Compound, Space group, Method, Volume [A^3/atom], measured
monoclinic KLaSe4Si, "P2_1, No. 4", r2SCAN+rVV10, 28.8, -
Mn2O3, P21/c, r2SCAN, 10.6, Mn2O3 (Ia-3): volume = 10.43 Å³/atom (diffraction)